Simulation summary

When ordered Hf₀.₅Ti₀.₅MoSi₄ (space group #6) ((100) in-plane biaxial strain of -1.6%) is calculated with DFT (PBEsol), the volume per atom is 14.2 Å^3/atom. We ran PET-OMAD-S (machine-learned potential) on Ga₄PN₃ (space group #215) and found that its volume per atom is 13.3 Å^3/atom. We ran PET-MAD-S 1.6 (machine-learned potential) on Zn₃Cd₃S₅Se (space group #25) (P = 8 GPa) and found that its volume per atom is 17.3 Å^3/atom. When MoC (space group P3m1) (+3% biaxial strain in the (0001) plane) is calculated with PET-OMat-S (machine-learned potential), the volume per atom is 12.3 Å^3/atom. We ran PET-OMat-S (machine-learned potential) on titanium tungsten nitride (TiW₃N₂) (space group #44) and found that its volume per atom is 12.2 Å^3/atom. When PtPdNi2Si4 (space group Pm) is calculated with CHGNet 0.3.0 (machine-learned potential), the volume per atom is 13.7 Å^3/atom. When trigonal Se (space group P3221) (-1.6% uniaxial strain along [11-20]) is calculated with PBE+D4, the volume per atom is 24.1 Å^3/atom. When unstrained Se (P3121) is measured, the volume is 26.10 Å³/atom (diffraction). We ran Tersoff (force field) on SiC (space group Imm2) (-4.5% biaxial strain in the (001) plane) (remark: doubtful: it relaxed to a cell whose proportions differ from the given one's by over 8%) and found that its volume per atom is 10.2 Å^3/atom. Experimentally, unstrained SiC (27-layer polytype, R3m) has a volume of 10.34 Å³/atom (diffraction).